First-principles data

Crystal  Space group  Case  Method  Remark  Volume [Å³/atom]  lab value
PbHOBr  P63mc  -  MACE-MPA-0 (machine-learned potential)  -  21  -
Ag2IrCl6  R-3  -  r²SCAN+D3(BJ)  -  22  -
AuAgF$_{6}$  P3  -  PBEsol  -  17  -
Au$_{9}$AgIn$_{2}$  I4/mmm  I4/mmm order with 56% unlike pairs  r2SCAN  -  18  -
Ag$_{3}$Pd$_{2}$Sn  C2  at 7.5 GPa  PBEsol  -  16  -
Tl$_{2}$PdSe$_{2}$  Immm  -  r2SCAN  -  27  -
W$_{3}$BC$_{3}$  Imm2  -  r2SCAN  -  10  -
Nb$_{4}$Ru$_{4}$CN$_{3}$  Amm2  -  r2SCAN  -  12  -
CClAs  I4mm  -  MACE-MPA-0+D3(BJ) (machine-learned potential)  -  37  -
Ta  Im$\bar{3}$m  -  r²SCAN+SOC  -  18  volume 18.06 Å³/atom (diffraction)
Ga$_{2}$AlN$_{2}$As  Imm2  -  MACE-MPA-0 (machine-learned potential)  doubtful: it relaxed to a cell whose proportions differ from the given one's by over 8%  15  -
Nb$_{3}$HfO$_{8}$  Pmmm  -  PBEsol  -  12  -
ScBi$_{4}$Se$_{7}$  P$\bar{3}$m1  -  rVV10  -  29  -
Ge2SeTe  Pmn21  -  rev-vdW-DF2  -  26  -
YHf$_{2}$Al$_{4}$  I4/mmm  -  r2SCAN  -  20  -
Sr$_{2}$LuBiO$_{6}$  C2/m  -1.6% biaxial strain in the (010) plane  HSE06  -  14  -
C40 TaSi$_{2}$  -  +2% uniaxial strain along [11-20]  AM05  -  14  unstrained TaSi2 (P6422): volume 14.47 Å³/atom (diffraction)
La$_{4}$NiO$_{8}$  Cmmm  -1% uniaxial strain along [001]  PET-OMat-S (machine-learned potential)  -  14  -
In$_{2}$Ga$_{2}$Te$_{3}$S  Cmcm  -  r2SCAN  -  29  -
TaCd  Cmme  -  r2SCAN  -  19  -
Ba3Gd2Se6  I4/mmm  -  MACE-MPA-0 (machine-learned potential)  -  35  -
C6H6N2OS2  P21  -  vdW-DF  -  12  volume 11.79 Å³/atom (203 K, diffraction)
S  C2/c  at 6 GPa  LDA  -  18  S (C2/c) at ambient pressure: volume 25.31 Å³/atom (163 K, diffraction)
tetragonal perovskite PbTiO$_{3}$  -  -  r2SCAN  -  13  volume 12.66 Å³/atom (90 K, diffraction)
GeBr$_{4}$  C2/c  -  r²SCAN+D3(BJ)  -  34  GeBr4 (P21/c): volume 34.68 Å³/atom (93 K, diffraction)
Fe$_{2}$CoNi$_{4}$  Imm2  -  PET-OMat-S (machine-learned potential)  -  11  -
FeNi4Cu2  C2/m  -  r2SCAN  -  11  -
La$_{4}$PdO$_{7}$  C2/m  +1% uniaxial strain along [001]  HSE06  -  15  unstrained La4PdO7 (C2/m): volume 15.51 Å³/atom (diffraction)
VSiO$_{2}$  R$\bar{3}$m  -  PBEsol  -  10  -
Cd$_{6}$S$_{2}$SeTe$_{3}$  Cm  +1% biaxial strain in the (001) plane  r2SCAN  -  31  -
Sn2SSe3  C2/m  C2/m order with 39% unlike pairs  r²SCAN+D3(BJ)-ATM  -  32  -
Rb3K2CuAsP  R-3m  R-3m order with 0% unlike pairs  HSE06  -  32  -